Formula; Space group; Theory; Volume [Å³/atom]; measured
Cd2SnS2Te; P3m1; HSE; 32; -
tetragonal Y3Zn; P4/mmm, no. 123; r²SCAN; 28; -
tetragonal diplatinum silicide (Pt2Si); P4/nmm, no. 129; PET-OMat-S (machine-learned potential); 15; Pt2Si (I4/mmm): volume 15.49 Å³/atom (diffraction)
TaGe; I41md; GGA-PBEsol; 17; -